r2SCAN gives epsilon-FeSi (space group P213) (-4.5% uniaxial strain along [111]) an energy difference ΔE with respect to the unstrained lattice of 32.02 meV/atom and a uniaxial normal stress (compression negative) of -21.72 GPa.
HSE06@PBE predicts that Ge2SeTe (space group Cm) has a computed E_gap of 0.78 eV.
As measured, Cu3Se2 (P-421m) has a volume of 17.56 Å³/atom (diffraction). PBEsol gives Cu3Se2 (copper selenide) (space group P4mm) an atomic volume of 16.2 Å^3/atom.
PBEsol gives AlIn3N2As2 (space group Pm) (-0.75% uniaxial strain along [100]) an atomic volume of 18.9 Å^3/atom.
PBEsol gives As3Sb (space group Pm) (at 0.5 GPa) a longest As bond length in the first coordination shell of 3.239 Å and a volume strain εV of -1.063 %.
PBE+D3(BJ) predicts that zinc metasilicate ilmenite has a computed E_gap of 3.49 eV.
PBEsol gives Ta2WCN2 (space group Amm2) a longest N bond length in the first coordination shell of 2.218 Å.
PBEsol predicts that rutile tin dioxide (space group P4_2/mnm) (starting from the Imma phase) has a relative energy (rutile phase = 0) of -0.04 meV/atom.
GFN1-xTB (tight binding) predicts that NbS2 (space group P-3m1) has a minimum optical phonon frequency ω_min at the Γ point (imaginary modes negative) of 137.2 cm-1.
LAK predicts that SrAl2ZrO6 (strontium aluminum zirconium oxide) (space group R32) (remark: doubtful: it includes the strain energy of another functional's geometry) has an enthalpy of formation of -3.31 eV/atom.
As measured, unstrained SiO2 (hexagonal quartz-like) has a density of 2.65 g/cm³. PBEsol predicts that silica (SiO2) (space group Ima2) (+0.8% isotropic strain within the (001) plane) has a D_calc of 1.796 g/cm3, a mean nearest-neighbour distance of 1.618 Å, a minimum first-shell distance around Si of 1.613 Å, a longest Si bond length in the first coordination shell of 1.626 Å and a lattice strain Δd/d0 of the (001) planes of 0.226 %.
LDA predicts that full-Heusler LiPd2Ge has a mean density of states in a window of roughly ±0.2 eV centred on EF of 0.458 states/eV per atom and a ⟨vF⟩ of 6.966 10⁵ m/s.